Q: What does hybrid DFT (HSE06) give for VNbAl2O8 (Pmma, orthorhombic) (biaxially strained by +2.4% in the (001) plane, cell otherwise fixed)?
A: The calculated bandgap energy is 4.49 eV.

Q: What does DFT (r2SCAN) give for Cd4S2SeTe (P3m1, trigonal) (ε_[0001] = -1%, uniaxial) (remark: without LO-TO splitting)?
A: The maximum zone-center phonon frequency (no LO-TO splitting) is 289 cm^-1.

Task: estimate the DFT-PBEsol result for RuNbSi (Pnma, orthorhombic).
Answer: heat of formation -0.72 eV per atom

Q: What does SCAN0 give for Sr3SiO (Pnma)?
A: The calculated bandgap energy is 1.53 eV.
As measured, it has an optical gap of 0.84 eV (from a Tauc plot for a direct gap, at room temperature, by diffuse reflectance, on a pressed powder).

Q: What does MACE-MPA-0 (machine-learned potential) give for Co2Nb2SiGe (P-4m2, tetragonal) (ε_[001] = +2.4%, uniaxial)?
A: The V/N is 15.6 Å^3/atom.

Q: What does GW (G0W0@PBEsol) give for Al7PAs2Sb4 (R3m, rhombohedral)?
A: The calculated bandgap energy is 1.12 eV.

Q: What does optB88-vdW give for PdMo (R-3m, rhombohedral)?
A: The calculated bandgap energy is 0.00 eV.

Q: What does DFT (r2SCAN) give for ScCd2TaO6 (P4/mmm)?
A: The V/N is 12.9 Å^3/atom.

Q: What does DFT (r2SCAN) give for Fe2CdO4 (Imma, orthorhombic)?
A: The heat of formation is -1.48 eV per atom.
As measured, Fe2CdO4 (Fd-3m) has a formation enthalpy of -1065 kJ/mol (298 K).

Q: What does HSE06+D3(BJ) give for C6H8N2O2Se (P21/c, monoclinic) (at the lattice parameters of C6H8N2O2S)?
A: The calculated lowest direct band-gap energy E_dir is 3.781 eV.

Task: estimate the GW (G0W0@HSE06) result for Ga2In2B4AsP7 (P1, triclinic) (P1 ordering, 32% unlike pairs) (remark: doubtful: a label or description may not fit the structure that was computed).
Answer: calculated bandgap energy 1.12 eV

Q: What does PET-OMat-S (machine-learned potential) give for MoNbF6 (P4/mmm, tetragonal)?
A: The isotropic shear modulus μ (Hill approximation) is 27.19 GPa, the E_Hill is 73.70 GPa, the elastic stiffness constant C11 is 124.7 GPa, the elastic stiffness constant C12 is 112.1 GPa, the elastic stiffness constant C13 is 15.62 GPa and the elastic stiffness constant C33 is 228.3 GPa.

Q: What does r2SCAN+rVV10 give for Sn2PdCuS6 (Cm, monoclinic)?
A: The largest local spin magnetic moment μ_spin is 0.359 Bohr magnetons.

Task: estimate the hybrid DFT (HSE06) result for NiLaO6Br (P312, trigonal) (remark: not the ground state).
Answer: a-axis lattice constant 5.069 Å

Task: estimate the DFT (r2SCAN) result for VKCs2I6 (Fm-3m, cubic).
Answer: density ρ 4.080 g/cc, average distance from each atom to its closest neighbor 3.142 Å, a-axis lattice constant 12.21 Å and avg. 1NN shell distance (I site) 2.778 Å

Q: What does MACE-MPA-0 (machine-learned potential) give for Zr2TaGe6 (C222)?
A: The V/N is 17.3 Å^3/atom.

Q: What does DFT (LDA) give for zinc-blende SiGe?
A: The conduction-band effective mass is 0.26 mₑ.

Task: estimate the hybrid DFT (HSE06) result for HgCaBaP2 (P1, triclinic) (P1 ordering, 57% unlike pairs).
Answer: calculated bandgap energy 1.05 eV

Q: What does DFT (r2SCAN) give for NiIr (I41/amd, tetragonal)?
A: The elastic stiffness constant C13 is 229.4 GPa, the elastic stiffness constant C33 is 493.9 GPa, the elastic stiffness constant C44 is 177.4 GPa, the VRH Poisson's ratio is 0.297, the longitudinal wave velocity of the polycrystalline aggregate is 5.445 km s⁻¹ and the polycrystalline transverse sound velocity is 2.926 km s⁻¹.

Q: What does DFT (r2SCAN) give for WRh4Al3 (I4/mmm)?
A: The density ρ is 10.05 g/cc, the average distance from each atom to its closest neighbor is 2.624 Å, the a-axis lattice constant is 4.391 Å, the c is 11.59 Å and the mean distance between the rhodium site and the 8 closest atoms is 2.630 Å.

Q: What does hybrid DFT (HSE06) give for TiRu6Si5 (Cmmm) (+1% uniaxial strain along [010])?
A: The calculated bandgap energy is 0.00 eV.

Q: What does DFT-PBEsol give for InNiCoSb (Pmma, orthorhombic)?
A: The near-Fermi-level density of states (DOS, window half-width ≈ 0.2 eV) is 0.752 states/eV per atom, the spin polarization near E_F is -38.84 %, the largest local spin magnetic moment μ_spin is 0.720 Bohr magnetons, the isotropic shear modulus μ (Hill approximation) is 48.82 GPa, the E_Hill is 129.7 GPa and the VRH Poisson's ratio is 0.329.

Q: What does HSE06+D3 give for C7H6N2 (P21, monoclinic)?
A: The a-axis lattice constant is 7.505 Å, the lattice parameter b is 5.726 Å, the c is 7.655 Å, the density ρ is 1.371 g/cc, the average distance from each atom to its closest neighbor is 1.130 Å and the cell angle beta (conventional cell) is 119.5 °.

Task: estimate the DFT-PBEsol result for GaCr (Pm-3m, cubic) (ε_[111] = +0.8%, uniaxial).
Answer: a-axis lattice constant 3.021 Å, density ρ 7.333 g/cc, average distance from each atom to its closest neighbor 2.610 Å, shortest bond length from Cr to its first coordination sphere 2.610 Å, longest center-to-vertex distance in the Cr coordination polyhedron 2.633 Å and mean transverse normal strain -0.192 %